crystal; symmetry; system; theory; remark; result; measured
Zn3AsCl2I; Pm, monoclinic; -; GGA-PBEsol; -; V/N 26.7 Å³/atom; -
ordered GaP0.4As0.6; C2, monoclinic; -; LDA; -; theoretical Eg 0.84 eV; GaP0.4As0.6 (alloy, F-43m): band gap = 1.91 eV (300 K)
ilmenite CoVO3; R-3, rhombohedral; -; r²SCAN; -; "unit-cell parameter a 4.971 angstrom; unit-cell parameter c 13.73 angstrom; volumetric mass density 5.353 g/cm3; mean distance to the closest neighbouring atom 1.897 angstrom"; -
Li2CdCl2Br2; Cmmm, orthorhombic; -; r2SCAN+D4; -; "lowest optical phonon frequency at Γ (imaginary shown as negative) 62.02 cm-1; average high-frequency dielectric constant 3.293; static refractive index n(0) averaged over directions 1.815"; -
AlSbSiS; P3m1, trigonal; -; PET-MAD-S 1.6+D3(BJ) (machine-learned potential); -; bulk modulus B 34 GPa; -
Mg2Cd2HgSeTe4; Cm; -3% biaxial strain in the (010) plane, other dimensions held; GGA-PBEsol; -; "ΔE vs. the undeformed cell 17.76 meV/atom; avg. in-plane stress (+ = tension) -3.078 GPa"; -
Be2TeO; Cmmm, orthorhombic; -; LDA; -; median energy of optical transitions 5.492 eV; -
MgHfNi2; Cmmm, orthorhombic; -; r²SCAN; -; V/N 15.2 Å³/atom; -
HfTi2Te6; P-31m; -3% biaxial strain in the (0001) plane; PBEsol+DMFT; -; "largest persistent d-electron local moment in the paramagnet 0.136 μB; largest instantaneous d-electron local moment 1.556 μB; quasiparticle mass enhancement 1/Z 1.121"; -
AgCuSc2S4; I-42m; -; r²SCAN; without LO-TO splitting; highest optical phonon frequency at Γ 345 cm-1; -
CdZnIn4O8; R3m; -; TASK; -; conduction-band effective mass 0.24 m_e; -
BaMgAu2Al2; P-3m1, trigonal; -; r²SCAN; -; "density of electronic states g(E) within roughly 0.2 eV on either side of the Fermi level 0.392 states/eV per atom; intraband plasma frequency ωp (isotropic average) 5.008 eV; Drude ħω_p (ab-plane component) 6.088 eV; ρ × λ (directional average) 16.85 10⁻¹⁶ Ω m²; in-plane ρλ product 11.47 10⁻¹⁶ Ω m²"; -